Simulation summary

Lu5YO9 in P3m1, No. 156 (same cell size and shape as La5YO9) was studied in r2SCAN, where its avg. NN distance rNN equals 2.366 Å and its average Lu-site bond length (first coordination sphere) equals 2.463 Å.

Within MACE-MPA-0 (machine-learned potential), VMnGa in I4mm is found to have a lowest zone-center optical phonon frequency (negative if imaginary) of 132.9 1/cm.

Na2AgTlBr5Cl in P1, No. 1 was studied in PBEsol, where its mean atomic volume equals 28.2 A^3/atom.

Within r2SCAN, CdSe in Fm-3m, No. 225 ((110)-plane biaxial strain: -1.2%) is found to have a mean atomic volume of 22.7 A^3/atom. Experimentally, unstrained CdSe (P63mc) has a volume of 28.05 Å³/atom (diffraction).

Within DD-r²SCANH, SeOF2 in P1, No. 1 is found to have a calculated VBM–CBM gap of 7.30 eV.

EuSi2 in P6/mmm was studied in HSE06 (remark: not the ground state; doubtful: it relaxed to a cell whose proportions differ from the given one's by over 8%), where its average DOS within approximately ±0.2 eV of the Fermi level equals 0.418 states/eV per atom, its spin polarization near EF equals -16.19 % and its largest on-site spin moment equals 6.899 μ_B.

AsSeBr in P3m1, No. 156 was studied in rev-vdW-DF2, where its mass per unit volume equals 5.020 g/cm^3, its avg. NN distance rNN equals 2.699 Å, its a equals 3.787 Å, its c lattice constant equals 6.228 Å and its mean Br-site bond distance (CN = 3) equals 2.855 Å.

LuInSe2 in R3m, No. 160 was studied in r2SCAN (remark: without LO-TO splitting), where its highest phonon wavenumber at q = 0 (without LO–TO splitting) equals 168 1/cm.

MAX-phase Ti2AlN (-1% [1-100] uniaxial strain) was studied in HISS, where its mean atomic volume equals 12.7 A^3/atom.

K2RbBiF6 in R3, No. 146 was studied in r²SCAN+D3(BJ)-ATM, where its calculated smallest direct gap equals 5.337 eV.

BSi2P in I-42d, No. 122 was studied in PBEsol, where its mean atomic volume equals 15.1 A^3/atom.

Within r²SCAN+rVV10, beta-PbO (+1% biaxial (100) strain at constant perpendicular cell length) is found to have an energy difference ΔE with respect to the unstrained lattice of 1.308 meV/atom and an average of the two in-plane principal stresses (tension taken as positive) of 1.066 GPa.

Hf2MoC3 in C2/m, No. 12 was studied in HISS, where its calculated VBM–CBM gap equals 0.00 eV.

Within DD-RSH-CAM, Mg2ZnCdPt2O8 in Imm2, No. 44 (-0.5% [010] uniaxial strain) is found to have a calculated VBM–CBM gap of 4.00 eV.

HfNb2Mo in P4/mmm, No. 123 was studied in HSE06, where its lowest zone-center optical phonon frequency (negative if imaginary) equals 103.4 1/cm.

Within r²SCAN-L, NbW3Ru2C3 in P3m1, No. 156 is found to have an average DOS within approximately ±0.2 eV of the Fermi level of 0.645 states/eV per atom.